crystal	symmetry	functional	remark	result	measured
trigonal BaCaMgF$_{6}$	P-31c	HSE06	-	calculated least direct gap 8.87 eV; calculated band gap with spin-orbit coupling 8.86 eV	-
monoclinic NaBa$_{2}$YTe$_{4}$	P2/m	HSE06	-	calculated least direct gap 1.52 eV; calculated band gap with spin-orbit coupling 1.22 eV; calculated least direct gap with spin-orbit coupling 1.22 eV	-
monoclinic KAgCuCl$_{5}$	C2/c	r2SCAN+U+rVV10	-	calculated least direct gap 0.33 eV	-
Sn2P2S6	P21/c	GW (G₀W₀@r2SCAN)	-	calculated least direct gap 2.98 eV; quasiparticle weight at valence top 0.77; quasiparticle weight at conduction bottom 0.79; calculated band gap with spin-orbit coupling 2.79 eV; calculated least direct gap with spin-orbit coupling 2.95 eV	-
trigonal Rb$_{3}$Li$_{2}$PbCl$_{9}$	P-3m1	HSE06	-	calculated least direct gap 1.50 eV; calculated band gap with spin-orbit coupling 1.51 eV; calculated least direct gap with spin-orbit coupling 1.53 eV	-
monoclinic Na$_{2}$SrOsO$_{6}$	P2$_{1}$/c	HSE06	-	calculated least direct gap 2.33 eV; calculated band gap with spin-orbit coupling 2.05 eV; calculated least direct gap with spin-orbit coupling 2.25 eV	-
monoclinic BaIn$_{2}$(P$_{2}$O$_{7}$)$_{2}$	C2/c	HSE06	-	calculated least direct gap 6.26 eV; calculated band gap with spin-orbit coupling 6.19 eV	-
Li2TlAgCl6	R3	HSE06	-	calculated least direct gap 2.27 eV; calculated band gap with spin-orbit coupling 2.24 eV; calculated least direct gap with spin-orbit coupling 2.24 eV	-
tetragonal GdDyZn$_{2}$As$_{2}$O$_{2}$	P4mm	HSE06	4f levels left out	calculated least direct gap 1.75 eV	-
monoclinic Ag$_{2}$SnF$_{7}$	C2/c	HSE06	-	calculated least direct gap 0.84 eV; calculated band gap with spin-orbit coupling 0.73 eV	-
monoclinic HfS$_{3}$ (hafnium trisulphide)	P2$_{1}$/m	HSE06	-	calculated least direct gap 2.02 eV; calculated band gap with spin-orbit coupling 1.96 eV; calculated least direct gap with spin-orbit coupling 2.00 eV	band gap = 1.95 eV; HfS3 (monoclinic ZrSe3-type, P21/m): smallest direct gap = 2.3 eV (nanostructure, UV-vis-NIR absorption)
K2PuSe3	C2/m	HSE06	-	calculated least direct gap 1.45 eV	-